formula	symmetry	case	experimental value	method	remark	result
SnSiGe2	I-42d	point defect Ge_Sn^{0}, under -3% of biaxial strain in the (001) plane, 32-atom cell, from the pure elements	-	PET-MAD-S 1.6+D3(BJ) (machine-learned potential)	-	formation energy -0.08 eV
lithium hexafluorostannate (Li2SnF6)	P-31m	(10-10) slab, 8.7 Å film	-	RPBE	-	ionization energy 8.46 eV
lithium indium oxide (LiInO2)	I41/amd	point defect Mg_Li, 10% Mg	undoped LiInO2 (tetragonal, I41/amd): band gap 4.0 eV (powder, UV-vis diffuse reflectance)	DFT-PBE	-	calculated widest gap near the Fermi level 1.796 eV; calculated gap between filled and empty levels 0.000 eV
HfWCN	P3m1	B substituting for C, 1 in 9	-	r2SCAN+SOC	-	density of states within about 0.4 eV of the Fermi level 0.385 states/eV per atom
BiSbTe3	C2/m	-	-	r2SCAN0+D4	-	calculated band gap 0.97 eV
A15 niobium-germanium	Pm-3n	-	-	vdW-DF-cx	doubtful	density of states within about 0.4 eV of the Fermi level 1.043 states/eV per atom
Sr2Co2O5	P4/mmm	neutral Sr vacancy, 36-atom cell	-	SCAN	doubtful	density of states within about 0.4 eV of the Fermi level 0.370 states/eV per atom; spin polarisation near the Fermi level -75.17 %
NbAsI	Cm	-	-	DFT (LDA)	doubtful: it includes the strain energy of another functional's geometry	formation energy -0.36 eV per atom
Mg2Sc intermetallic	P63/mmc	(10-10) slab, 8.3 Å film	-	DFT-r2SCAN	-	work function 3.57 eV
Hg6S3Se2Te	P3m1	neutral S vacancy (site 3 of 3), 36-atom cell, from the pure elements	-	PET-OMAD-S+D3(BJ) (machine-learned potential)	-	formation energy 1.55 eV
zinc-blende GaAs	F-43m	neutral As interstitial, 32-atom cell	-	DFT-r2SCAN	-	largest spin moment on one atom 0.129 μB
GaAl2N3	R3	-	GaAl2N3 (alloy, P63mc): band gap 4.87 eV (film, optical transmittance and reflectance)	DFT (LDA)	-	calculated band gap 3.27 eV
strontium hexaboride (SrB6)	Pm-3m	(110) slab, 14.7 Å film	-	DFT-PBEsol	-	mean distance to the nearest neighbour 1.876 Å; distance between the film's outermost nuclei 13.50 Å; shortest distance between two atoms 1.631 Å
GaAl2P3	P3m1	(11-20) surface, 3.8 Å film	-	HSE06@PBE	-	electron affinity 3.46 eV
lacunar spinel Mo4GaS8	F-43m	point defect W_Mo, 1 in 8	-	DFT-r2SCAN	-	net spin moment of the cell 1.94 μB; largest spin moment on one atom 0.205 μB
HfNbCN	P3m1	point defect S_N, 1 in 9	-	DFT-PBE	doubtful: it includes the strain energy of another functional's geometry	substitution energy 2.32 eV